Formula, Space group, System, Theory, Remark, Result, lab value
ZrTiC₂, P4/mmm, -, DFT-LDA, -, volume 11.1 Å³/atom, -
Co₂Al₃, P3̄m1, -, DFT-LDA, -, formation energy -0.49 eV/atom, -
SrMgCu₂Zn₂, P3̄m1, -, DFT (PBEsol), -, formation energy -0.15 eV/atom, -
Zr2Ni4ZnAl, P-3m1, -, AM05, -, volume 14.1 Å³/atom, -
Zn₃S₂Te, I4̄m2, +1.2% biaxial strain in the (001) plane, rMGGAC, -, calculated band gap 2.28 eV, -
Co3Si, P63/mmc, -, DFT-LDA, -, lowest optical phonon at the zone centre (negative if imaginary) 29.13 cm⁻¹, -
BaCuZnSn, R3m, -, SevenNet-0 (machine-learned potential), -, shear modulus (Hill average) 9.61 GPa; Young's modulus (Hill average) 26.82 GPa; elastic constant C11 62.99 GPa; elastic constant C12 48.20 GPa; elastic constant C13 31.37 GPa; elastic constant C33 49.12 GPa, -
wurtzite boron nitride, -, -, vdW-DF-cx, -, calculated smallest direct gap 8.272 eV, "BN (hexagonal (h-BN), P63/mmc): smallest direct gap 6.4 eV (film, 300 K, photocurrent spectroscopy)"
In4NP2Sb, P3m1, -, HSE06 hybrid DFT, -, elastic Debye temperature 256.8 K, -
PdTeSe, P3m1, -, MS0, -, density of states within about 0.2 eV of the Fermi level 0.400 states/eV per atom; mean Fermi velocity 6.205 10⁵ m/s, -
Mg₃CdTe₄, P4̄3m, -, r2SCAN meta-GGA, -, volume 34.1 Å³/atom, -
Sc₃LiIn₃Si₂, P6̄2m, -, DFT (PBEsol), -, volume 18.8 Å³/atom, -
LaSc2Si3, P4/mmm, -, PET-OMat-S (machine-learned potential), -, formation energy -0.52 eV/atom, -
BiTiO₃, R3̄c, -, r2SCAN meta-GGA, -, volume 12.1 Å³/atom, -
scandium oxysulfide, Immm, -, OFR2, -, calculated band gap 2.82 eV, -
AuCoO₂, P6₃/mmc, -, PET-MAD-S 1.6 (machine-learned potential), -, volume 10.9 Å³/atom, -
CdHg₅S₄Te₂, P3m1, "+3% uniaxial strain along [11-20], other dimensions held", Stillinger-Weber (force field), -, "energy relative to the unstrained cell 5.853 meV/atom; uniaxial stress, positive in tension 2.268 GPa", -
La2Pt2Mg, Immm, -, WC, -, density of states within about 0.2 eV of the Fermi level 0.676 states/eV per atom, -
YSH, P-6m2, -1.6% biaxial strain in the (11-20) plane, DD-r2SCANH, -, calculated smallest direct gap 3.164 eV, -
WRh, P4/mmm, -, DFT-LDA, -, "resistivity times mean free path, ρλ (in the basal plane) 7.116 10⁻¹⁶ Ω m²; resistivity times mean free path, ρλ (along c) 8.198 10⁻¹⁶ Ω m²; shear modulus (Hill average) 179.5 GPa; Young's modulus (Hill average) 459.1 GPa; elastic constant C11 686.1 GPa; elastic constant C12 120.9 GPa", -
MnRh₂Al₃, P4/mmm, +1% biaxial strain in the (110) plane, DFT (PBEsol), -, volume 13.0 Å³/atom, -
HfAuGa, F4̄3m, -, DFT (PBEsol), without LO-TO splitting, highest zone-center phonon 175 cm-1, -
Pb₃Sn₂HgTe₆, C2/m, -, r2SCAN meta-GGA, -, volume 32.9 Å³/atom, -
Au₄SrAs₂, R3̄m, -, DFT-LDA, -, formation energy -0.29 eV/atom, -